First-principles data

Pb<sub>7</sub>Se<sub>5</sub>Te<sub>2</sub> (C2/m), neutral Se monovacancy (VSe) (site 3 of 3), 42-atom supercell; HISS; calculated largest energy gap near the Fermi level 0.685 eV; calculated E<sub>LUMO</sub> − E<sub>HOMO</sub> 0.685 eV
ordered Cd<sub>0.6</sub>Hg<sub>0.4</sub>Se<sub>0.4</sub>Te<sub>0.6</sub> (Cm), neutral Te monovacancy (VTe) (next to 4 Cd), 30-atom supercell; HSE06; calculated largest energy gap near the Fermi level 1.416 eV; calculated E<sub>LUMO</sub> − E<sub>HOMO</sub> 1.416 eV
Sc<sub>2</sub>GeO<sub>5</sub> (C2/c), neutral O monovacancy (VO) (site 5 of 8), 48-atom supercell; OFR2; calculated largest energy gap near the Fermi level 3.252 eV; calculated E<sub>LUMO</sub> − E<sub>HOMO</sub> 3.252 eV
ScGe<sub>2</sub>TaO<sub>8</sub> (I-4), substitutional Nb impurity at the Ta site (NbTa), 1 in every 4 substituted; r2SCAN; calculated largest energy gap near the Fermi level 3.436 eV; calculated E<sub>LUMO</sub> − E<sub>HOMO</sub> 3.436 eV
Ca<sub>4</sub>Bi<sub>6</sub>O<sub>13</sub> (Amm2); HSE06; calculated largest energy gap near the Fermi level 2.904 eV; calculated E<sub>LUMO</sub> − E<sub>HOMO</sub> 2.904 eV; vs observed: band gap 2.82 eV (powder, diffuse reflectance)
RaGa2SiSe6 (P1), neutral Ga vacancy (site 1 of 2), 30-atom cell; r²SCAN+D4; calculated largest energy gap near the Fermi level 1.438 eV; calculated E<sub>LUMO</sub> − E<sub>HOMO</sub> 0.000 eV
Mg<sub>2</sub>ZnWO<sub>6</sub> (R3), substitutional Ag impurity at the Mg site (AgMg) (site 2 of 2), 1 in every 8 substituted; B1WC; calculated largest energy gap near the Fermi level 2.509 eV; calculated E<sub>LUMO</sub> − E<sub>HOMO</sub> 0.000 eV; total spin magnetic moment of the cell 1 μ_B; highest spin moment of any atom 0.439 μ_B
delafossite AgAlO<sub>2</sub> (R-3m); mBJ; calculated largest energy gap near the Fermi level 2.256 eV; calculated E<sub>LUMO</sub> − E<sub>HOMO</sub> 2.256 eV; vs observed: band gap 3.2 eV (3-layer polytype, powder, diffuse reflectance)
FeBi<sub>2</sub>F<sub>8</sub> (C2/m), neutral F monovacancy (VF) (2-fold site), 33-atom supercell; HISS (remark: doubtful); calculated largest energy gap near the Fermi level 2.327 eV
ordered Sn<sub>0.1</sub>Si<sub>0.9</sub> (I-4); WC; calculated largest energy gap near the Fermi level 0.488 eV; calculated E<sub>LUMO</sub> − E<sub>HOMO</sub> 0.488 eV
Tl2HgSnSe4 (I-42m), Cu substituting for Hg, 1 in 4; HSE06; calculated largest energy gap near the Fermi level 1.155 eV; calculated E<sub>LUMO</sub> − E<sub>HOMO</sub> 0.000 eV; vs observed: undoped Tl2HgSnSe4 (I-42m): band gap 1.26 eV
MgIn<sub>2</sub>Se<sub>4</sub> (P-42m), neutral In on the Mg site (InMg), 28-atom supercell; HSE06; calculated largest energy gap near the Fermi level 1.868 eV; calculated E<sub>LUMO</sub> − E<sub>HOMO</sub> 0.000 eV
CrSbSe<sub>3</sub> (Pnma), substitutional Ni impurity at the Cr site (NiCr), 1 in every 8 substituted; HISS; calculated largest energy gap near the Fermi level 0.818 eV; calculated E<sub>LUMO</sub> − E<sub>HOMO</sub> 0.270 eV; total spin magnetic moment of the cell 22 μ_B; highest spin moment of any atom 3.203 μ_B; vs observed: undoped CrSbSe3 (Pnma): band gap 0.7 eV (polycrystal, resistivity against temperature)
ordered CdS<sub>0.2</sub>Se<sub>0.6</sub>Te<sub>0.2</sub> (Cm), neutral Se monovacancy (VSe) (site 2 of 3), 30-atom supercell; N12-SX; calculated largest energy gap near the Fermi level 1.122 eV; calculated E<sub>LUMO</sub> − E<sub>HOMO</sub> 1.122 eV
Cs<sub>3</sub>PdH<sub>5</sub> (P4/mbm), neutral He at an interstitial site (He<sub>i</sub>), 36-atom supercell; HSE06; calculated largest energy gap near the Fermi level 3.197 eV; calculated E<sub>LUMO</sub> − E<sub>HOMO</sub> 3.197 eV
Pb<sub>5</sub>Sn<sub>3</sub>S<sub>8</sub> (Pmm2), neutral Sn on the Pb site (SnPb) (site 1 of 4), 32-atom supercell; SCAN0 (remark: doubtful: the cells may differ in a second way, such as a distortion that only some of them made, so their differences needn't come from the stated change); calculated largest energy gap near the Fermi level 1.183 eV; calculated E<sub>LUMO</sub> − E<sub>HOMO</sub> 1.183 eV
MgZn2Se2Te (P21); LDA; calculated largest energy gap near the Fermi level 1.092 eV; calculated E<sub>LUMO</sub> − E<sub>HOMO</sub> 1.092 eV
beta-GaS; HSE06+D3(BJ); calculated largest energy gap near the Fermi level 2.418 eV; calculated E<sub>LUMO</sub> − E<sub>HOMO</sub> 2.418 eV; vs observed: band gap 2.5 eV
In2Al3P4Sb (Cm), neutral H interstitial, 30-atom cell; LDA; calculated largest energy gap near the Fermi level 0.830 eV; calculated E<sub>LUMO</sub> − E<sub>HOMO</sub> 0.000 eV
ordered Mg<sub>0.75</sub>Cd<sub>0.125</sub>Zn<sub>0.125</sub>S (P4/mmm); RS-DDH; calculated largest energy gap near the Fermi level 1.499 eV; calculated E<sub>LUMO</sub> − E<sub>HOMO</sub> 1.499 eV
GaN (P4<sub>2</sub>/mnm), substitutional Mn impurity at the Ga site (MnGa), 1 in every 16 substituted; HSE06; calculated largest energy gap near the Fermi level 1.639 eV; calculated E<sub>LUMO</sub> − E<sub>HOMO</sub> 1.639 eV; total spin magnetic moment of the cell 4 μ_B; highest spin moment of any atom 3.461 μ_B; vs observed: undoped GaN (P63mc): band gap 3.4 eV (bulk)
Sc2S2Se (Immm), Br substituting for Se, 1 in 7; HSE06; calculated largest energy gap near the Fermi level 2.164 eV; calculated E<sub>LUMO</sub> − E<sub>HOMO</sub> 0.000 eV
LiTaF<sub>6</sub> (R-3); SOGGA; calculated largest energy gap near the Fermi level 6.344 eV; calculated E<sub>LUMO</sub> − E<sub>HOMO</sub> 6.344 eV
ordered In<sub>0.5</sub>Ga<sub>0.5</sub>P<sub>0.25</sub>As<sub>0.75</sub> (P-4m2), neutral In monovacancy (VIn), 32-atom supercell; r2SCAN; calculated largest energy gap near the Fermi level 0.490 eV; calculated E<sub>LUMO</sub> − E<sub>HOMO</sub> 0.000 eV